Calculated properties

Experimentally, V2O5 (Pmmn) has a smallest direct gap of 2.3 eV (powder, diffuse reflectance). Calculations on B-vanadium pentoxide in C2/c, #15 with r2SCAN+D3(BJ) yield a calculated smallest direct gap of 1.800 eV. With r²SCAN, we obtain for orthorhombic CsAuS in Cmcm, #63 a static dielectric constant of 8.2. With PBEsol+DMFT, we obtain for tetragonal ScMnAsO in P4/nmm, #129 (+1% biaxial strain in the (001) plane) a largest paramagnetic-state d-shell local moment at long times of 3.247 Bohr magnetons and a max. instantaneous d moment of 3.478 Bohr magnetons. With GW (G₀W₀@r2SCAN), we obtain for cubic Cs2AgPBr6 in Fm-3m, #225 a calculated energy band gap of 1.39 eV. With r²SCAN, we obtain for orthorhombic Cu2ZnSiS2Se2 in Fmm2, #42 (remark: without LO-TO splitting) a highest-frequency Γ mode without LO–TO splitting of 458 cm-1. With GGA-PBEsol, we obtain for monoclinic Ag2Sc2S3Se in C2, #5 a formation energy of -1.07 eV atom⁻¹. Calculations on Ni2AgGa2 in P-3m1 with GGA-PBEsol yield a compression modulus of 136 GPa. With r2SCAN+rVV10, we obtain for trigonal AlSi2HS in P3m1, #156 a mean atomic volume of 19.3 Å3/atom. Calculations on rhombohedral ZnRhF6 in R-3, #148 with GGA-PBEsol yield an electronic DOS in a window of about ±0.2 eV centered on the Fermi energy of 0.825 states/eV per atom, a spin polarization P close to the Fermi level of -95.31 % and a largest single-site spin moment (m_max) of 0.571 Bohr magnetons. Calculations on tetragonal CaYIr2 in P4/mmm, #123 with BLYP yield an electronic DOS in a window of about ±0.2 eV centered on the Fermi energy of 0.517 states/eV per atom. Calculations on cubic Sc3GaO in Pm-3m, #221 with GGA-PBEsol yield a compression modulus of 114 GPa. Calculations on rhombohedral TeSeO6 in R-3, #148 with GGA-PBEsol yield a frequency of the lowest Γ-point optical mode (negative values denote imaginary frequencies) of 205.8 cm-1. With rigid-ion Morse (force field), we obtain for cubic Mg4SiGeO8 in F-43m, #216 a Voigt–Reuss–Hill shear modulus of 89.30 GPa, a VRH Young's modulus of 228.8 GPa, an elastic stiffness constant C11 of 272.2 GPa, an elastic stiffness constant C12 of 125.4 GPa, an elastic stiffness constant C44 of 101.8 GPa and a polycrystalline Poisson's ratio ν (Hill average) of 0.281. Calculations on cuprite cuprous oxide (+3% uniaxial strain along [110]) with GGA-PBEsol yield a strain energy of 0.522 meV atom⁻¹ and a tension-positive uniaxial stress of 0.477 GPa. With B3PW91, we obtain for Al3NP2 in P3m1 (-3% biaxial strain in the (0001) plane, other dimensions held) a calculated energy band gap of 1.24 eV. With PET-OMAD-S (machine-learned potential), we obtain for RbIn4I5 in I4/m (+2.25% biaxial strain in the (001) plane, other dimensions held) a strain energy of 5.357 meV atom⁻¹ and an average in-plane stress (tensile positive) of 0.860 GPa. With r²SCAN, we obtain for cubic IrSi2 in Fm-3m, #225 a formation energy of -0.53 eV atom⁻¹. With r²SCAN, we obtain for tetragonal Cs2TeCl4Br2 in I4/mmm, #139 a frequency of the lowest Γ-point optical mode (negative values denote imaginary frequencies) of 32.61 cm-1, a ⟨ε_∞⟩ of 3.318, a long-wavelength refractive index n_∞ averaged over polarisation directions of 1.822 and an optical anisotropy Δn (n_e − n_o) of 0.091. Calculations on monoclinic Zr2VCN2 in Cm, #8 with r²SCAN yield a mean atomic volume of 11.5 Å3/atom. Measurements on ZnP2 (phase not stated) find a formation enthalpy of -24.3 kcal/mol (298 K). With LDA, we obtain for tetragonal zinc diphosphide in I4122, #98 a formation energy of -0.17 eV atom⁻¹. Calculations on monoclinic ordered Ge0.125Si0.875 in Cm, #8 (-2.4% biaxial strain in the (001) plane, other dimensions held) with GGA-PBEsol yield a strain energy of 17.14 meV atom⁻¹ and an average in-plane stress (tensile positive) of -5.857 GPa. With r²SCAN, we obtain for triclinic NaAg2BiBrCl5 in P1, #1 a mean atomic volume of 26.8 Å3/atom. Calculations on LiAgIn2SeS3 in P1 with GGA-PBEsol yield a compression modulus of 46 GPa. Measurements on BiAsO4 (phase not stated) find a formation enthalpy of -795.21 kJ/mol (298.15 K). With GAM, we obtain for orthorhombic bismuth arsenate in Pbcn, #60 (remark: doubtful: it includes the strain energy of another functional's geometry) a formation energy of -1.23 eV atom⁻¹.